Computed values

1. La6CoSn2 in P-62m, +1.5% equibiaxial strain in (0001): DFT (r2SCAN) volume 31.3 Å3/atom
2. L12 Pd3Sn in Pm-3m, -2% biaxial strain in the (001) plane: hybrid DFT (HSE06) volume 15.7 Å3/atom; vs experiment: unstrained Pd3Sn (Pm-3m): volume 15.61 Å³/atom (diffraction)
3. PuZn2 in Fd-3m: mBEEF volume 18.7 Å3/atom; vs experiment: volume 19.47 Å³/atom (diffraction)
4. Pb2ZnHgTe4 in P2/m, external pressure of 3 GPa: DFT (r2SCAN) volume 28.5 Å3/atom
5. Sc2CuC2 in C2/m, [001] axis strained uniaxially by -1%: DFT (PBEsol) volume 13.2 Å3/atom
6. Al4GaSb5 in I-4: DFT (PBEsol) volume 29.2 Å3/atom
7. Hf10In6N in P-31m: PET-OMat-S (machine-learned potential) volume 20.9 Å3/atom
8. MgAlInSnO6 in R3: hybrid DFT (HSE06) volume 10.9 Å3/atom
9. HfAgCuAl in F-43m: DFT (PBEsol) volume 15.9 Å3/atom
10. C20H14S2 in P21/c, external pressure of 1 GPa: r²SCAN+D3(BJ) volume 9.2 Å3/atom; vs experiment: C20H14S2 (P21/c) at ambient pressure: volume 10.11 Å³/atom (93 K, diffraction)
11. KHgNO3Cl2 in P63/mmc: DFT (PBEsol) volume 20.1 Å3/atom
12. SrCaMg4Al4N8 in P1, +0.75% equibiaxial strain in (001): SevenNet-l3i5+D3(BJ) (machine-learned potential) volume 12.2 Å3/atom
13. WCoPt6 in Fmmm: DFT (r2SCAN) (remark: doubtful) volume 14.9 Å3/atom
14. Ba2WInO6 in Fm-3m: DFT (r2SCAN) volume 14.2 Å3/atom
15. CaFeCoC2 in I-4m2: DFT (PBEsol) volume 11.3 Å3/atom
16. Hf2RuNiBi2 in I-42d: optB88-vdW volume 21.4 Å3/atom
17. Cs2LiTiCl6 in P-3m1: DFT (r2SCAN) volume 27.8 Å3/atom
18. Ti4Co2AgIn4 in P2/m, -1.2% equibiaxial strain in (001): DFT (r2SCAN) volume 17.3 Å3/atom
19. HfZrNi4 in F-43m: hybrid DFT (HSE06) volume 13.7 Å3/atom
20. VNi7 in Fm-3m: PET-OMat-S (machine-learned potential) volume 10.9 Å3/atom
21. molybdenum mononitride (MoN) in P63/mmc, [1-100] axis strained uniaxially by +0.8%: DFT (PBEsol) volume 9.9 Å3/atom; vs experiment: unstrained MoN (P63mc): volume 10.01 Å³/atom (diffraction)
22. hexachlorobenzene (C6Cl6): PET-OMAD-S+D3(BJ) (machine-learned potential) volume 17.5 Å3/atom
23. hydrogen chloride (HCl) in Pnma, external pressure of 1.5 GPa: r²SCAN+D3(BJ) volume 15.9 Å3/atom; vs experiment: HCl (Cmc21) at ambient pressure: volume 19.77 Å³/atom (diffraction)
24. C7H13Cl2N in P212121: r²SCAN+D3(BJ) volume 9.2 Å3/atom; vs experiment: volume 9.96 Å³/atom (293 K, diffraction)
25. W2MoSe4Te2 in P3m1, +1.5% equibiaxial strain in (0001): rev-vdW-DF2 volume 23.4 Å3/atom
26. Fe3CoMnNi in P4mm: DFT (PBEsol) volume 10.9 Å3/atom
27. CuAlSiTe4 in I-4, -1% equibiaxial strain in (001): PET-OMAD-S (machine-learned potential) volume 28.3 Å3/atom
28. Mn2RuC6P6 in P-31m: DFT (PBEsol) volume 19.0 Å3/atom
29. SmYCo in Immm, -1% biaxial strain in the (100) plane: MACE-MPA-0 (machine-learned potential) volume 24.8 Å3/atom
30. PdSe5SF2 in P1: r²SCAN+rVV10 volume 21.7 Å3/atom
31. Rb2SnCl4 in C2/m: BEEF-vdW volume 34.3 Å3/atom
32. Ag7Cu in Fmmm: hybrid DFT (HSE06) volume 17.1 Å3/atom